formula & space group & case & theory & remark & result & lab value \\
\hline
Au2HgSiS2Se2 & C2 & - & DFT (PBEsol) & - & shear modulus (Hill average) 9.46 GPa; Young's modulus (Hill average) 24.19 GPa; Poisson's ratio (Hill average) 0.278; longitudinal speed of sound in a polycrystal 2.037 km/s; transverse speed of sound in a polycrystal 1.129 km/s & - \\
Cr1 H5 Rb2 & P4/mmm & - & DFT (PBEsol) & not the ground state & shear modulus (Hill average) 14.30 GPa; Young's modulus (Hill average) 34.85 GPa; elastic constant C11 40.86 GPa; elastic constant C12 4.20 GPa; elastic constant C13 9.65 GPa; elastic constant C33 63.12 GPa & - \\
O6 Ti1 Y2 Zn1 & R-3 & - & SevenNet-0 (machine-learned potential) & - & shear modulus (Hill average) 45.85 GPa; Young's modulus (Hill average) 121.8 GPa; elastic constant C11 246.3 GPa; elastic constant C12 146.2 GPa; elastic constant C13 56.16 GPa; elastic constant C33 141.2 GPa & - \\
In4 Ni1 Pd1 & P4/mmm & - & SevenNet-0 (machine-learned potential) & - & shear modulus (Hill average) 14.50 GPa; Young's modulus (Hill average) 40.82 GPa; elastic constant C11 92.74 GPa; elastic constant C12 61.47 GPa; elastic constant C13 65.43 GPa; elastic constant C33 97.26 GPa & - \\
C1 Si6 Sn1 & P-42m & - & DFT (PBEsol) & - & shear modulus (Hill average) 45.12 GPa; Young's modulus (Hill average) 117.0 GPa; elastic constant C11 147.5 GPa; elastic constant C12 77.28 GPa; elastic constant C13 70.83 GPa; elastic constant C33 134.3 GPa & - \\
marcasite FeS2 & Pnnm & at 8 GPa & DFT (PBEsol) & - & shear modulus (Hill average) 151.7 GPa; Young's modulus (Hill average) 366.9 GPa; Poisson's ratio (Hill average) 0.210; longitudinal speed of sound in a polycrystal 8.809 km/s; transverse speed of sound in a polycrystal 5.339 km/s & FeS2 (pyrite, Pa-3) at ambient pressure: shear modulus = 132.5 GPa, Young's modulus = 286.8 GPa (298 K, average value), Poisson's ratio = 0.15, longitudinal speed of sound = 8.1 km/s, transverse speed of sound = 5.05 km/s (mean value for mineral) \\
Ca4 Cd1 Si4 Zn3 & Imm2 & - & PET-MAD-S 1.6 (machine-learned potential) & - & shear modulus (Hill average) 42.95 GPa; Young's modulus (Hill average) 102.5 GPa; highest zone-centre vibration of the computed cell 334.7 cm⁻¹; Poisson's ratio (Hill average) 0.194; longitudinal speed of sound in a polycrystal 5.537 km/s; transverse speed of sound in a polycrystal 3.414 km/s & - \\
Mo6AgNi & Pm-3 & - & DFT (PBEsol) & - & shear modulus (Hill average) 86.68 GPa; Young's modulus (Hill average) 233.5 GPa; elastic constant C11 472.3 GPa; elastic constant C12 145.7 GPa; elastic constant C44 55.09 GPa; Poisson's ratio (Hill average) 0.347 & - \\
Ag2 As1 Cl6 K1 & R-3 & - & DFT (PBEsol) & - & shear modulus (Hill average) 6.12 GPa; Young's modulus (Hill average) 16.34 GPa; elastic constant C11 34.33 GPa; elastic constant C12 18.81 GPa; elastic constant C13 9.71 GPa & - \\
As4 Ga5 P1 & I-4 & - & PET-OMAD-S (machine-learned potential) & - & shear modulus (Hill average) 38.29 GPa; Young's modulus (Hill average) 96.32 GPa; elastic constant C11 108.8 GPa; elastic constant C12 40.32 GPa; elastic constant C13 49.58 GPa; elastic constant C33 100.2 GPa & - \\
Ge1 Na1 P1 & P3m1 & - & PET-OMat-S+D3(BJ) (machine-learned potential) & - & shear modulus (Hill average) 25.90 GPa; Young's modulus (Hill average) 64.26 GPa; elastic constant C11 103.8 GPa; elastic constant C12 20.69 GPa; elastic constant C13 19.29 GPa; elastic constant C33 58.55 GPa & - \\
Ba3PtAu2Sb3 & R32 & - & PET-OMat-S (machine-learned potential) & - & shear modulus (Hill average) 21.44 GPa; Young's modulus (Hill average) 56.27 GPa; elastic constant C11 95.08 GPa; elastic constant C12 49.49 GPa; elastic constant C13 27.04 GPa; elastic constant C33 67.19 GPa & - \\
K4Na3AgO4 & I-42m & - & MACE-MPA-0 (machine-learned potential) & - & shear modulus (Hill average) 11.17 GPa; Young's modulus (Hill average) 30.35 GPa; highest zone-centre vibration of the computed cell 297.0 cm⁻¹; energy of mixing from KNaO and KAgO in the P4/nmm structure -6.694 meV/atom; Poisson's ratio (Hill average) 0.359; longitudinal speed of sound in a polycrystal 4.020 km/s & - \\
scheelite-type BaMoO4 & I41/a & - & DFT (PBEsol) & - & shear modulus (Hill average) 25.20 GPa; Young's modulus (Hill average) 66.78 GPa; elastic constant C11 97.55 GPa; elastic constant C12 57.76 GPa; elastic constant C13 45.49 GPa & - \\
Bi1 Ge2 Hg2 P3 & C2 & - & PET-MAD-S 1.6 (machine-learned potential) & - & shear modulus (Hill average) 27.08 GPa; Young's modulus (Hill average) 70.71 GPa; Poisson's ratio (Hill average) 0.305; longitudinal speed of sound in a polycrystal 3.712 km/s; transverse speed of sound in a polycrystal 1.965 km/s; elastic Debye temperature 223.3 K & - \\
Ge1 Li3 Rh6 Si2 & Immm & - & PET-MAD-S 1.6 (machine-learned potential) & - & shear modulus (Hill average) 107.9 GPa; Young's modulus (Hill average) 269.4 GPa; highest zone-centre vibration of the computed cell 504.3 cm⁻¹; energy of mixing from LiRh2Ge and LiRh2Si in the Fm-3m structure 1.961 meV/atom; Poisson's ratio (Hill average) 0.248; longitudinal speed of sound in a polycrystal 6.050 km/s & - \\
Al2 Ga1 N1 P2 & Imm2 & - & PET-OMAD-S+D3(BJ) (machine-learned potential) & - & shear modulus (Hill average) 55.19 GPa; Young's modulus (Hill average) 141.4 GPa; Poisson's ratio (Hill average) 0.281; Vickers hardness (empirical estimate) 8.333 GPa; longitudinal speed of sound in a polycrystal 7.307 km/s; transverse speed of sound in a polycrystal 4.033 km/s & - \\
Al1 Mg2 Y3 & P4/mmm & - & SevenNet-l3i5 (machine-learned potential) & - & shear modulus (Hill average) 16.83 GPa; Young's modulus (Hill average) 45.24 GPa; elastic constant C11 59.53 GPa; elastic constant C12 46.02 GPa; elastic constant C13 43.05 GPa; elastic constant C33 54.11 GPa & - \\
Au1 Ca1 Cd3 & I4mm & - & PET-OMat-S (machine-learned potential) & - & shear modulus (Hill average) 9.03 GPa; Young's modulus (Hill average) 25.40 GPa; elastic constant C11 43.96 GPa; elastic constant C12 43.32 GPa; elastic constant C13 39.39 GPa; elastic constant C33 97.54 GPa & - \\
La₂Zr₂O₇ (lanthanum zirconate) & C2/m & - & r2SCAN meta-GGA & - & shear modulus (Hill average) 23.32 GPa; Young's modulus (Hill average) 64.90 GPa; Poisson's ratio (Hill average) 0.391; longitudinal speed of sound in a polycrystal 5.245 km/s; transverse speed of sound in a polycrystal 2.217 km/s & La2Zr2O7 (Fd-3m): Young's modulus = 236.2 GPa (polycrystal, 95.5% dense, pulse-echo), longitudinal speed of sound = 6.371 km/s (polycrystal, 98.75% dense, ultrasonic reflection), transverse speed of sound = 3.72 km/s (polycrystal, 98.75% dense, ultrasonic reflection); La2Zr2O7 (pyrochlore, Fd-3m): shear modulus = 94.2 GPa (ceramic, 298 K, fully dense value, ultrasonic pulse-echo), Poisson's ratio = 0.268 (298 K, ultrasonic pulse-echo) \\
Bi1 In2 Sb1 & P-4m2 & - & DFT (PBEsol) & - & shear modulus (Hill average) 17.03 GPa; Young's modulus (Hill average) 44.61 GPa; elastic constant C11 65.32 GPa; elastic constant C12 20.29 GPa; elastic constant C13 31.36 GPa; elastic constant C33 54.60 GPa & - \\
K1 Na1 O4 Zn3 & Cm & - & DFT (PBEsol) & - & shear modulus (Hill average) 29.73 GPa; Young's modulus (Hill average) 79.54 GPa; Poisson's ratio (Hill average) 0.338; longitudinal speed of sound in a polycrystal 5.217 km/s; transverse speed of sound in a polycrystal 2.583 km/s & - \\
MgGe2O5 & Cmcm & - & rigid-ion Morse (force field) & - & shear modulus (Hill average) 87.59 GPa; Young's modulus (Hill average) 226.4 GPa; Poisson's ratio (Hill average) 0.292; longitudinal speed of sound in a polycrystal 7.874 km/s; transverse speed of sound in a polycrystal 4.266 km/s; elastic Debye temperature 641.9 K & - \\
Ac1 Ag2 B1 Se4 & I222 & - & DFT (PBEsol) & - & shear modulus (Hill average) 23.53 GPa; Young's modulus (Hill average) 63.12 GPa; highest zone-centre vibration of the computed cell 568.7 cm⁻¹; Poisson's ratio (Hill average) 0.341; longitudinal speed of sound in a polycrystal 3.675 km/s; transverse speed of sound in a polycrystal 1.803 km/s & - \\
As1 Ga2 P1 & Cm & - & DFT (PBEsol) & - & shear modulus (Hill average) 47.16 GPa; Young's modulus (Hill average) 117.4 GPa; highest zone-centre vibration of the computed cell 350.4 cm⁻¹; energy of mixing from GaAs and GaP in the P63mc structure 8.328 meV/atom; Poisson's ratio (Hill average) 0.245; Vickers hardness (empirical estimate) 7.121 GPa & - \\
Cd1 Cr1 F6 In1 & P312 & - & PET-OMat-S (machine-learned potential) & - & shear modulus (Hill average) 10.27 GPa; Young's modulus (Hill average) 27.63 GPa; elastic constant C11 65.16 GPa; elastic constant C12 41.72 GPa; elastic constant C13 18.96 GPa; elastic constant C33 25.38 GPa & - \\
LiAg3TiSe4 & P-43m & - & SevenNet-l3i5+D3(BJ) (machine-learned potential) & - & shear modulus (Hill average) 7.91 GPa; Young's modulus (Hill average) 21.94 GPa; elastic constant C11 46.67 GPa; elastic constant C12 24.81 GPa; elastic constant C44 6.36 GPa; Poisson's ratio (Hill average) 0.386 & - \\
Be2 Cd2 Te5 Zn1 & R3m & - & PET-OMat-S+D3(BJ) (machine-learned potential) & - & shear modulus (Hill average) 20.06 GPa; Young's modulus (Hill average) 52.82 GPa; elastic constant C11 74.19 GPa; elastic constant C12 30.80 GPa; elastic constant C13 31.19 GPa; elastic constant C33 101.7 GPa & - \\
Hg2 S3 Se1 Zn2 & P1 & - & SevenNet-0 (machine-learned potential) & - & shear modulus (Hill average) 14.79 GPa; Young's modulus (Hill average) 39.16 GPa; Poisson's ratio (Hill average) 0.323; longitudinal speed of sound in a polycrystal 3.058 km/s; transverse speed of sound in a polycrystal 1.562 km/s; elastic Debye temperature 180.1 K & - \\
Ge1 Hf1 N2 O1 & I4mm & - & DFT (PBEsol) & - & shear modulus (Hill average) 33.99 GPa; Young's modulus (Hill average) 94.77 GPa; elastic constant C11 168.8 GPa; elastic constant C12 160.9 GPa; elastic constant C13 97.42 GPa; elastic constant C33 301.7 GPa & - \\
Al2 Ir3 Mn3 Ta3 Tl1 & Imm2 & - & SevenNet-0 (machine-learned potential) & - & shear modulus (Hill average) 34.33 GPa; Young's modulus (Hill average) 96.49 GPa; highest zone-centre vibration of the computed cell 311.4 cm⁻¹; energy of mixing from TaMnIrAl and TaMnIrTl in the F-43m structure 2.706 meV/atom; Poisson's ratio (Hill average) 0.405; longitudinal speed of sound in a polycrystal 3.923 km/s & - \\
V4GaSi & P4/mmm & - & SevenNet-l3i5 (machine-learned potential) & - & shear modulus (Hill average) 42.39 GPa; Young's modulus (Hill average) 114.8 GPa; elastic constant C11 170.7 GPa; elastic constant C12 129.6 GPa; elastic constant C13 100.2 GPa; elastic constant C33 183.8 GPa & - \\